DFT results

According to DFT (LDA), orthorhombic TlGaSeTe in Fmmm has a calculated band gap of 0.16 eV.
At the DFT-PBEsol level, monoclinic Sn$_{2}$Sb$_{2}$SeTe$_{4}$ in Cm shows a volume per atom of 31.3 Å3/atom.
According to DFT-HSE06, rhombohedral yttrium aluminum nitride YAlN$_{2}$ in R$\bar{3}$m has a calculated minimum direct band gap of 3.332 eV.
According to DFT (LDA), a (100)-oriented surface of monoclinic Ir-Ni compound Ir$_{3}$Ni$_{2}$ in C2/m (3.8 Å thin film) has a calculated band gap of 0.00 eV.
At the DFT-PBE level, Li substituting for Cd (site 1 of 2) in MgCd2ZnO4 in P3m1 (1 in 8) (remark: doubtful: the moment doesn't fit the electron count, so bands are partly filled on this k-mesh) shows a total magnetic moment per cell of 0.556 μ_B and a max. atomic spin moment m$_{s}$ of 0.092 μ_B.
According to DFT-PBEsol, the (100) surface of TaAs in I41md (5.2 Å film) has an E$_{vac}$ − E$_{F}$ of 4.72 eV.
At the DFT-PBE level, a (100)-oriented surface of orthorhombic tungsten titanium oxide WTiO$_{4}$ in Imm2 (4.0 Å thin film) shows a calculated band gap of 0.44 eV.
According to DFT-PBEsol, cubic Ag in Fm$\bar{3}$m has a lattice parameter a of 4.050 Å, a mass density of 10.79 g/cm^3, a mean nearest-neighbour distance of 2.864 Å and a mean Ag–neighbor distance (12 nearest neighbors) of 2.864 Å. When Ag (Fm-3m) is measured, a = 4.09 Å (fcc) and the density is 10.5 g/cm³ (cubic close-packed).
According to DFT-PBE, rhombohedral ordered YSc$_{0.5}$Al$_{0.5}$N$_{2}$ in R3m has a lattice parameter a of 3.279 Å and a c of 63.70 Å.
At the DFT-PBEsol level, 9R-ZnS shows a lattice parameter a of 3.786 Å, a c of 27.91 Å, a mass density of 4.204 g/cm^3, a mean nearest-neighbour distance of 2.320 Å and a minimum atomic pair distance r$_{min}$ of 2.319 Å. Experiment gives it a = 3.82, c = 28.08 Å (9R, hexagonal axes) and a density of 4.13 g/cm³ (matraite (3R), calculated from cell for pure ZnS, X-ray).
At the HSE06@PBE level, a two-dimensional structure of trigonal ordered GaSe$_{0.5}$S$_{0.5}$ in P3m1 (3-layer-thick film) shows a calculated minimum direct band gap of 2.345 eV.
According to PBE0@PBE, orthorhombic calcium cadmium fluoride CaCdF$_{4}$ in Pmmn has a calculated band gap of 6.99 eV.
At the r2SCAN+D3(BJ) level, a two-dimensional structure of tetragonal BiOI in P4/nmm (3-layer-thick film) shows an energy of cleavage of 0.27 J/m^2.
At the DFT-PBE level, cubic sodium strontium indium phosphide NaSrIn$_{3}$P$_{4}$ in P$\bar{4}$3m shows a calculated largest spacing between adjacent energy levels near the Fermi level of 0.268 eV and a calculated highest occupied to lowest unoccupied eigenvalue gap of 0.268 eV.
According to DFT-r2SCAN, zinc-blende HgSe in F$\bar{4}$3m has a volume per atom of 29.7 Å3/atom. Experiment gives HgSe (F-43m) a volume of 27.98 Å³/atom (diffraction).
At the DFT-r2SCAN level, Zr replacing Y (Zr$_{\mathrm{Y}}$) (site 2 of 2) in monoclinic ordered YTa$_{0.5}$Nb$_{0.5}$O$_{4}$ in C2 (1 of 4 replaced) shows a total magnetic moment per cell of 0.999 μ_B and a max. atomic spin moment m$_{s}$ of 0.719 μ_B.